Calculated properties

| Compound | Symmetry | System | measured | Method | Remark | Result |
|---|---|---|---|---|---|---|
| Ag2S | Cmcm | (010) surface, 6.9 Å film | - | r²SCAN | - | ionization potential 6.11 eV |
| TiNbRu4Al2(10-10) surface | R-3m | film 6.2 angstroms in thickness | - | GGA-PBE | - | work function φ 4.23 eV |
| Ti2SeS(100) surface | Imm2 | film 9.9 angstroms in thickness | - | PET-MAD-S 1.6 (machine-learned potential) | - | surface formation energy 1.40 J m-2 |
| Janus SnSSe | - | sheet, 5-layer | - | r2SCAN+rVV10 | - | electron band mass 0.35 m₀ |
| Zr2SSe3 | Cm | sheet, 3 layers | - | LDA | - | hole effective mass m_h* harmonically averaged over directions 0.166 m₀ |
| marcasite-type OsAs2 | - | substitutional Sb on the As site, 1 in every 16 substituted | - | GGA-PBEsol | - | ΔE_sub 0.64 eV |
| InAlAsBi | R3m | - | - | GGA-PBE | without LO-TO splitting | highest-frequency Γ mode without LO–TO splitting 326 cm^-1 |
| GeAsSe | Pnna | sheet, 3-layer | - | r2SCAN+D3(BJ) | - | hole effective mass m_h* harmonically averaged over directions 1.198 m₀ |
| NaNO2 | Imm2 | - | optical gap = 3.14 eV (293.15 K, optical absorption edge) | HSE06@PBE | - | calculated largest E_g near the Fermi energy 4.353 eV; calculated energy gap between occupied and unoccupied states 4.353 eV |
| Cd3SSeTe(11-20) surface | P3m1 | film 4.4 angstroms in thickness | - | GGA-PBE | - | average nearest-neighbor distance ⟨d_NN⟩ 2.580 Å; separation of the film's two opposite outermost atomic planes 3.139 Å; minimum interatomic distance 2.484 Å |
| BiSbSeTe2 | R3m | sheet, 2 layers | - | HSEsol | - | calculated minimum direct band gap 0.748 eV |
| C54 TiGe2(001) surface | - | film 6.6 angstroms in thickness | - | GGA-PBEsol | - | density of states within about 0.2 eV of the Fermi energy 1.032 states/eV per atom |
| Cs2InAlBr4Cl2 | I4/mmm | - | - | GGA-PBE | doubtful: the cell and its end members may not have kept one structure | mixing energy relative to Cs2InAlBr6 and Cs2InAlCl6 in the Fm-3m structure 0.643 meV/atom |
| In2Ga2Se3Te | Pm | - | - | PBE+D3(BJ) | - | mean layer spacing 8.267 Å |
| LaPt5 | Cmmm | - | - | GGA-PBEsol | - | density of states within about 0.4 eV of the Fermi energy 0.667 states/eV per atom |
| CdZnTe2 | P3m1 | substitutional Se on the Te site (next to 3 Cd and 1 Zn), 1 in every 18 substituted | - | HSE06 | - | calculated largest E_g near the Fermi energy 1.772 eV; calculated energy gap between occupied and unoccupied states 1.772 eV |
| D03-ordered Fe3Co(110) surface | - | film 6.0 angstroms in thickness | - | r2SCAN+rVV10 | - | density of states within about 0.2 eV of the Fermi energy 0.715 states/eV per atom; spin polarisation near the Fermi level -65.88 %; maximum local spin moment 2.991 μB |
| Sn2TeSe | P4/mmm | - | - | PET-MAD-S 1.6 (machine-learned potential) | - | B_0 43 GPa |
| Co2PtNi2(11-20) surface | R3m | film 5.1 angstroms in thickness | - | GGA-PBE | - | density of states within about 0.2 eV of the Fermi energy 1.333 states/eV per atom; spin polarisation near the Fermi level -79.51 %; maximum local spin moment 1.953 μB |
| C15 HfFe2 | Fd-3m | Co substituting for Fe, 1 in 16 | - | GGA-PBE | - | ΔE_sub 0.01 eV |
| BaReO3 | P6_3/mmc | - | - | GGA-PBEsol | - | average volume per atom 14.7 Å³ per atom |
| Na4O12IBr3 | R3 | - | - | GGA-PBEsol | - | E_form -0.79 eV/atom |
| Ta3NbSi4C8 | I-4m2 | - | - | GGA-PBEsol | - | E_form 0.22 eV/atom |
| NiCO3 | R-3c | - | a = 4.598, c = 14.723 Å (calcite type, 299 K, X-ray diffraction) | GGA-PBEsol | - | cell parameter a 4.575 Å; unit cell dimension c 14.48 Å |
| alpha-quartz SiO2 | P3121 | (0001) surface, 10.9 Å film | SiO2 (amorphous): ionisation energy = 9.4 eV | GGA-PBEsol | - | ionization potential 8.35 eV |
| GeSi3O8 | Cmmm | substitutional P on the O site (site 1 of 3), 1 in every 16 substituted | - | GGA-PBEsol | - | cell parameter a 6.038 Å; b lattice parameter 6.374 Å; unit cell dimension c 5.626 Å; ⟨d_NN⟩ (dopant site, 3-fold coordination) 2.131 Å; ΔV/V (per-atom volumes) 8.387 % |
| BaN2 | C2/c | Se substituting for N, 1 in 16 | - | GGA-PBEsol | - | density of states within about 0.4 eV of the Fermi energy 0.504 states/eV per atom |
| HfZr3O8 | P-4m2 | neutral Hf vacancy defect, vs. pure elements, 48 atoms/cell | - | MACE-MPA-0+D3(BJ) (machine-learned potential) | - | defect formation enthalpy ΔH_f 16.07 eV |
| Ga3Al2P4As | Imm2 | - | - | GGA-PBE | doubtful | electron band mass 0.38 m₀ |
| AgCu2Al3O6 | C2/m | - | - | GGA-PBEsol | - | lowest zone-centre optic mode frequency (negative when imaginary) 77.38 cm^-1 |
| ZrTi2C3(10-10) surface | P-3m1 | film 8.2 angstroms in thickness | - | GGA-PBE | - | work function φ 4.00 eV |
| 3R-MoTe2 | R3m | - | MoTe2 (P63/mmc): smallest direct gap = 1.06 eV (spectroscopic ellipsometry) | PBE0@PBE | - | calculated minimum direct band gap 2.166 eV |